Computed values

Formula & Space group & System & observed & Method & Remark & Result \\
\hline
BaCaHf₂O₆ & No. 123 & at the lattice parameters of BaCaTi₂O₆ & - & mBJ & - & calculated band gap 5.26 eV \\
Na2H4NiSe2O10 & P-1 & - & - & GGA-PBE & doubtful: the differences between the cells may be largely numerical noise or rounding & hole mass (harmonic mean over directions) 7.090 m_e \\
Lu₂ZnS₄ & No. 227 & - & - & PBEsol+D3(BJ) & - & formation energy -1.83 eV per atom \\
SnCl4 & P2/c & on the lattice of ZrCl4 & - & PBE+D3(BJ) & doubtful & hole mass (harmonic mean over directions) 2.388 m_e \\
TiSi5N8 & I-4 & - & - & GGA-PBE & - & calculated band gap 2.79 eV \\
TaP & No. 109 & - & - & PET-OMat-S (machine-learned potential) & - & elastic constant C44 117.0 GPa; Poisson's ratio (Hill average) 0.263; longitudinal speed of sound in a polycrystal 5.732 km/s; transverse speed of sound in a polycrystal 3.249 km/s; elastic Debye temperature 427.4 K \\
Sr₂Tl₂NP & No. 47 & pressure: 2 GPa & - & GGA-PBE & - & calculated band gap 0.00 eV \\
chalcopyrite MgSiN₂ & No. 122 & pressure: 2.5 GPa & MgSiN2 (Pna21): smallest direct gap = 6.35 eV (film, optical transmittance) & RPBE & - & calculated smallest direct gap 3.802 eV \\
Ca3Ce3Sn2 & Pmmm & - & - & PET-OMat-S (machine-learned potential) & - & lowest optical phonon at the zone centre (negative if imaginary) -26.84 cm⁻¹ \\
GaAl2N3 & Cm & Cm order with 44% unlike pairs & GaAl2N3 (alloy, P63mc): band gap = 4.87 eV (film, optical transmittance and reflectance) & GGA-PBE & - & calculated band gap 3.39 eV \\
K4BeP2 & R-3m & - & - & GGA-PBE & doubtful & static dielectric constant 8.7 \\
ordered Ta₀.₅Nb₀.₅O₂ & No. 14 & -1.5% (010) biaxial strain, out-of-plane dimension fixed & - & r2SCAN meta-GGA & - & density of states within about 0.4 eV of the Fermi level 0.369 states/eV per atom; energy relative to the unstrained cell 9.731 meV/atom; mean in-plane stress, positive in tension -8.393 GPa \\
TaPBr & - & two-dimensional crystal & - & GGA-PBE & without LO-TO splitting & highest zone-center phonon frequency 361 cm⁻¹ \\
Mn2AsCl & P4mm & -1.2% biaxial strain in the (001) plane & - & rev-vdW-DF2 & - & volume 20.1 Å³ per atom \\
TiNbAl₆ & No. 65 & - & - & GGA-PBE & - & longest distance from Nb to its first shell of neighbours 2.896 Å \\
GeSi3 & Fmm2 & -1.5% uniaxial strain along [001] & - & GFN1-xTB (tight binding) & - & energy relative to the unstrained cell 1.194 meV/atom; uniaxial stress, positive in tension -1.060 GPa \\